Compound & Space group & System & experiment & Method & Remark & Result \\
\hline
Ga$_2$Se$_2$Te & - & nanosheet, at the lattice parameters of Sb$_2$Se$_2$Te & - & r²SCAN & doubtful & ionization energy 6.18 eV \\
B2 MnZn & - & -1.6% equibiaxial strain in (001) & unstrained Mn0.50Zn0.50 (alloy, β1, CsCl type, Pm-3m): ordered moment 3.4 μB (for Mn, canted, total Mn moment, neutron diffraction) & r²SCAN & - & electronic DOS in a window of about ±0.4 eV centered on the Fermi energy 0.391 states/eV per atom; maximum local spin moment 3.819 Bohr magnetons; ΔE vs. the undeformed cell 0.063 meV per atom; ⟨σ$_∥$⟩ (tension positive) -0.210 GPa \\
NaMgBO3 & C2/c & - & volume 10.02 Å³/atom (295 K, diffraction) & r²SCAN & - & average volume per atom 9.8 Å^3/atom \\
Al$_2$As$_3$In & P3m1, #156 & at the lattice parameters of InAl$_2$Sb$_3$ & - & r²SCAN & - & elastic tensor component C$_{44}$ 25.79 GPa; Poisson's ratio ν$_H$ in the Hill approximation -0.015; longitudinal sound speed in the polycrystalline material 3.897 km s⁻¹; polycrystalline shear wave velocity 2.775 km s⁻¹; Debye temperature Θ$_D$ from the average sound velocity 283.8 K \\
Ag$_2$Cu$_7$Ni$_3$ & P$\bar{4}$m2, #115 & - & - & PET-OMat-S (machine-learned potential) & - & elastic tensor component C$_{44}$ 73.12 GPa \\
TeTl & I4/mcm, #140 & - & volume 32.37 Å³/atom (diffraction) & GGA-PBE & - & average volume per atom 34.2 Å^3/atom \\
BaNb$_2$O$_6$Sr & P4/mmm, #123 & - & - & GGA-PBE & doubtful & electronic DOS in a window of about ±0.2 eV centered on the Fermi energy 0.246 states/eV per atom \\
CrO$_{12}$W$_3$ & P4/mmm, #123 & - & - & LAK & - & average volume per atom 13.5 Å^3/atom \\
wurtzite GaP & P63mc & - & GaP (F-43m): volume 20.24 Å³/atom (diffraction) & SevenNet-l3i5+D3(BJ) (machine-learned potential) & - & average volume per atom 20.2 Å^3/atom \\
GeO$_8$SiSn$_2$ & P1, #1 & -0.8% equibiaxial strain in (010) & - & r²SCAN & - & ΔE vs. the undeformed cell 0.298 meV per atom; ⟨σ$_∥$⟩ (tension positive) -0.318 GPa \\
GeSi$_3$ & C2/m, #12 & pressurized to 1 GPa & - & Tersoff (force field) & - & average volume per atom 20.4 Å^3/atom \\
hexagonal perovskite Cl$_3$CsMg & - & +1% equibiaxial strain in (0001) & unstrained Cl3CsMg (P63/mmc): band gap 8.5 eV & PBE0@PBE & - & calculated energy gap 7.15 eV \\
MgO$_2$Zn & P3m1, #156 & - & - & GGA-PBEsol & - & lattice parameter a 3.263 Å; lattice constant c 15.40 Å; crystallographic density D$_x$ 4.269 g/cm3; average nearest-neighbor distance 1.972 Å \\
Ba$_2$LaO$_6$Ta & P4/mmm, #123 & - & - & GGA-PBEsol & - & crystallographic density D$_x$ 7.009 g/cm3; average nearest-neighbor distance 2.263 Å; lattice parameter a 4.330 Å; lattice constant c 8.724 Å; average La-site bond length (6 nearest neighbors) 2.261 Å \\
C$_6$MoSi$_2$Ti$_3$ & C2, #5 & -2% equibiaxial strain in (001) & - & r²SCAN & - & lattice parameter a 10.04 Å; unit-cell edge length b 4.485 Å; lattice constant c 6.666 Å; crystallographic density D$_x$ 4.260 g/cm3; average nearest-neighbor distance 1.933 Å; d$_{min}$(Mo–first shell) 1.983 Å \\
NiAl3O6 & Pc & - & - & r²SCAN & - & maximum local spin moment 1.000 Bohr magnetons \\
CdTiV & I4mm, #107 & - & - & GGA-PBEsol & - & average volume per atom 16.3 Å^3/atom \\
NbSe$_2$ & - & nanosheet, at the lattice parameters of MoSe$_2$ & - & GGA-PBEsol & - & electronic DOS in a window of about ±0.2 eV centered on the Fermi energy 1.043 states/eV per atom \\
AlCOTl & P6$_3$mc, #186 & - & - & GGA-PBEsol & - & crystallographic density D$_x$ 8.077 g/cm3; average nearest-neighbor distance 2.000 Å; lattice parameter a 3.375 Å; lattice constant c 10.81 Å; average Tl-site bond length (6 nearest neighbors) 2.437 Å \\
BGa$_2$InP$_4$ & P3m1, #156 & P3m1 ordering, 20% unlike pairs & - & GGA-PBEsol & - & electronic DOS in a window of about ±0.4 eV centered on the Fermi energy 0.064 states/eV per atom \\
C$_3$Si$_5$ & Pm, #6 & - & - & r²SCAN & - & lattice parameter a 5.733 Å; unit-cell edge length b 3.176 Å; lattice constant c 5.891 Å; crystallographic density D$_x$ 2.883 g/cm3; average nearest-neighbor distance 1.842 Å; lattice angle β of the conventional cell 108.7 deg \\
AgH$_8$Li$_2$N$_4$Na & C2, #5 & uniaxial strain ∥ [001]: +3.6% & - & GGA-PBEsol & doubtful & unit-cell edge length b 10.04 Å \\
HfSe$_2$ & - & nanosheet & - & GGA-PBEsol & - & mean in-plane stiffness (2D Young's modulus) 70.06 N/m \\
AsGa$_4$P$_2$Sb & Amm2, #38 & - & - & GFN1-xTB (tight binding) & - & average volume per atom 24.3 Å^3/atom \\
S$_3$SeSn$_4$ & Imm2, #44 & - & - & GGA-PBE & doubtful: the gap is so narrow that the bands may be inverted & hole eff. mass (directional harmonic avg.) 0.110 m_e \\
MoNb2CN2 & P-6m2 & - & - & MACE-MPA-0 (machine-learned potential) & - & VRH shear modulus G 105.8 GPa; modulus of elasticity (Hill average) 286.3 GPa; elastic tensor component C$_{11}$ 486.1 GPa; elastic tensor component C$_{12}$ 244.2 GPa; elastic tensor component C$_{13}$ 211.9 GPa; elastic tensor component C$_{33}$ 626.0 GPa \\
Cd$_2$S$_4$SeZn$_3$ & R3m, #160 & - & - & GGA-PBE & doubtful: it includes the strain energy of another functional's geometry & ΔH$_f$ -0.70 eV atom⁻¹ \\
TaTiSi2 & Cmmm & -1% biaxial strain in the (001) plane & - & GGA-PBEsol & - & wavenumber of the lowest-lying optical phonon at the Brillouin zone centre (negative if imaginary) 28.93 1/cm \\
Mo$_4$IrPt$_2$Ag & Pmm2, No. 25 & +1.5% (001) biaxial strain, out-of-plane dimension fixed & - & r²SCAN & - & average nearest-neighbor distance 2.774 Å; d$_{min}$(Ir–first shell) 2.755 Å; longest center-to-vertex distance in the Ir coordination polyhedron 2.803 Å \\
Ba$_2$O$_6$TiZr & Pmm2, #25 & - & Ba2O6TiZr (alloy, Pm-3m): band gap 3.3 eV (diffuse reflectance) & GGA-PBEsol & - & calculated energy gap 2.33 eV \\
AgCuAl2 & Pmm2 & - & - & LAK & - & calculated energy gap 0.00 eV \\
Cl$_2$Zn & R$\bar{3}$m, #166 & - & - & PBE+D3(BJ) & - & E − E(Pna21) 27.34 meV per atom \\